We ran HSEsol on B1 MgSe and found that its cell volume per atom is 20.0 Å³ per atom.
We ran GGA-PBEsol on NaMoTl2F6 (space group Fm-3m) (+1% biaxial strain in the (111) plane) and found that its lowest optical phonon frequency at Γ (imaginary shown as negative) is -42.86 cm-1.
When ordered LaP0.25As0.25Sb0.5 (space group P2/m) (+1% uniaxial strain along [001], other dimensions held) is calculated with HSE06, the density of states within about 0.2 eV of the Fermi energy is 0.057 states/eV per atom, the strain energy per atom is 1.076 meV/atom and the axial stress under uniaxial loading (tensile positive) is 1.105 GPa.
We ran HSE06 on BaSnTe2 (space group R-3m) and found that its calculated energy band gap is 1.80 eV.
When GeO4Ti (space group P2_1/c) (on the lattice of GeSiO4) is calculated with rev-vdW-DF2, the calculated minimum direct band gap is 2.113 eV.
When AgCuPS4 (space group I-4) (-3% biaxial strain in the (001) plane) is calculated with PET-OMAD-S (machine-learned potential), the strain energy per atom is 1.124 meV/atom and the average in-plane stress (σxx + σyy)/2 (tensile > 0) is -0.275 GPa.
Experiment gives BCr (Cmcm) a volume of 8.55 Å³/atom (diffraction). When BCr (space group Pnma) is calculated with SevenNet-0 (machine-learned potential), the cell volume per atom is 8.5 Å³ per atom.
We ran HSEsol on PRuSc2 (space group Amm2) and found that its density of states within about 0.2 eV of the Fermi energy is 0.440 states/eV per atom and its ⟨vF⟩ is 3.955 10⁵ m/s.
We ran OFR2 on Pt5Pd (space group P2/m) and found that its cell volume per atom is 15.0 Å³ per atom.
We ran r²SCAN on Ag2AlCu (space group P2/m) and found that its density of states within about 0.2 eV of the Fermi energy is 0.272 states/eV per atom, its ⟨vF⟩ is 10.15 10⁵ m/s, its directionally averaged bare plasma frequency is 7.772 eV and its orientationally averaged ρλ figure of merit is 9.751 10⁻¹⁶ Ω m².
When Hf2TaNbC4 (space group Cmmm) is calculated with TPSS (remark: doubtful: it includes the strain energy of another functional's geometry), the formation enthalpy is -0.93 eV atom⁻¹.
We ran HSE06 on CaCoCu2 (space group R3m) (remark: without LO-TO splitting) and found that its highest Γ-point phonon frequency is 224 cm-1.
We ran GGA-PBEsol on Br5ClCsInZn (space group P1) and found that its S-wave velocity of the polycrystalline material is 1.244 km s⁻¹ and its ΘD (elastic) is 126.6 K.
We ran SCAN on Hf2Mo (space group P4/mmm) and found that its density of states within about 0.2 eV of the Fermi energy is 1.348 states/eV per atom.
We ran GGA-PBEsol on Mg6In2N (space group Fm-3m) and found that its lowest optical phonon frequency at Γ (imaginary shown as negative) is 85.54 cm-1.
We ran optB88-vdW on ordered LiIn0.5Ga0.5S2 (space group I-4) (remark: doubtful: it includes the strain energy of another functional's geometry) and found that its formation enthalpy is -1.14 eV atom⁻¹.
We ran r²SCAN on Ca2InO6Sb (space group C2/m) (+1.6% biaxial strain in the (100) plane) (remark: without LO-TO splitting) and found that its highest Γ-point phonon frequency is 721 cm-1.
When ordered Cs0.25Rb0.75Sr0.5Ca0.5As (space group Fmm2) is calculated with GGA-PBEsol, the lowest optical phonon frequency at Γ (imaginary shown as negative) is 28.45 cm-1.
When N6Nb4TaZr (space group P-6m2) is calculated with r²SCAN, the density of states within about 0.4 eV of the Fermi energy is 0.243 states/eV per atom.
When Ba2ZrS2Te2 (space group I4/mmm) is calculated with r²SCAN, the formation enthalpy is -2.04 eV atom⁻¹.
When AuPtTi2 (space group P4/mmm) is calculated with GGA-PBEsol, the lowest optical phonon frequency at Γ (imaginary shown as negative) is -33.60 cm-1.
When Pd5Au (space group P4/mmm) is calculated with EAM (force field), the elastic constant C44 is 64.37 GPa, the Poisson's ratio νH in the Hill approximation is 0.391, the polycrystalline longitudinal sound velocity is 4.287 km s⁻¹, the S-wave velocity of the polycrystalline material is 1.813 km s⁻¹ and the ΘD (elastic) is 246.9 K.
We ran mBEEF on Bi3ScSe6 (space group R3m) (remark: doubtful: it includes the strain energy of another functional's geometry) and found that its formation enthalpy is -0.66 eV atom⁻¹.
When FeSi4 (space group Fmmm) is calculated with r²SCAN, the length of lattice vector a is 5.260 Å, the length of lattice vector b is 5.261 Å, the cell parameter along the c axis is 10.14 Å, the D_calc is 3.980 g/cm³, the average nearest-neighbour interatomic distance is 2.292 Å and the average nearest-neighbor distance around Fe (CN = 8) is 2.292 Å.